BiScS3 (R3c), uniaxial [1-100] strain of +1.6%; PET-OMAD-S (machine-learned potential) (remark: without LO-TO splitting); highest-frequency Γ mode without LO–TO splitting: 329 1/cm
ZnHg4S5 (I-4m2); optPBE-vdW (remark: without LO-TO splitting); highest-frequency Γ mode without LO–TO splitting: 262 1/cm
InSr2SbO6 (C2/m); MACE-MPA-0 (machine-learned potential) (remark: without LO-TO splitting); highest-frequency Γ mode without LO–TO splitting: 703 1/cm
Bi2SrBaS5 (Cm), +3.6% shear deformation between [100] and [010]; r2SCAN (remark: without LO-TO splitting); highest-frequency Γ mode without LO–TO splitting: 278 1/cm
ZnTiMg (P4/nmm); MACE-MPA-0 (machine-learned potential) (remark: doubtful: it relaxed to a cell whose proportions differ from the given one's by over 8%; without LO-TO splitting); highest-frequency Γ mode without LO–TO splitting: 246 1/cm
ScCd2 (P6/mmm), on the lattice of ScZn2; LDA (remark: without LO-TO splitting); highest-frequency Γ mode without LO–TO splitting: 305 1/cm
CaAs2 (C2/m); SevenNet-0 (machine-learned potential) (remark: without LO-TO splitting); highest-frequency Γ mode without LO–TO splitting: 198 1/cm
KBTiO4 (I-4); PBEsol (remark: without LO-TO splitting); highest-frequency Γ mode without LO–TO splitting: 1027 1/cm
tantalum diboride (TaB2) (Pmmn); LDA (remark: without LO-TO splitting); highest-frequency Γ mode without LO–TO splitting: 729 1/cm
RuOsCaO6 (P312), same cell size and shape as SrOsRuO6; PBEsol (remark: doubtful: the cells may be in different spin or electronic states, so their differences needn't come from the stated change; without LO-TO splitting); highest-frequency Γ mode without LO–TO splitting: 609 1/cm
enargite-type copper thiophosphate, under biaxial strain of -1.6% in the (001) plane; PBEsol (remark: without LO-TO splitting); highest-frequency Γ mode without LO–TO splitting: 505 1/cm [experiment: unstrained Cu3PS4 (Pmn21): highest zone-centre phonon = 539 cm⁻¹ (298 K, A' mode, IR and Raman)]
B19 PtV (Pmma), uniaxial [001] strain of +4.5%; MEAM (force field) (remark: without LO-TO splitting); highest-frequency Γ mode without LO–TO splitting: 277 1/cm
tin dioxide (SnO2) (I4/m), same cell size and shape as PbO2; SevenNet-0+D3(BJ) (machine-learned potential) (remark: without LO-TO splitting); highest-frequency Γ mode without LO–TO splitting: 555 1/cm [experiment: unstrained SnO2 (rutile, P42/mnm): highest zone-centre phonon = 782 cm⁻¹ (single crystal, B2g)]
Sn2S (P63/mmc); HSE12 (remark: without LO-TO splitting); highest-frequency Γ mode without LO–TO splitting: 151 1/cm
VNbMoP3 (R3), -1.6% biaxial strain in the (0001) plane; PBEsol (remark: without LO-TO splitting); highest-frequency Γ mode without LO–TO splitting: 424 1/cm
2H delafossite copper aluminum oxide, at 4 gigapascals; r2SCAN (remark: without LO-TO splitting); highest-frequency Γ mode without LO–TO splitting: 882 1/cm [experiment: CuAlO2 (delafossite, R-3m) at ambient pressure: highest zone-centre phonon = 767 cm⁻¹ (powder, Raman spectroscopy)]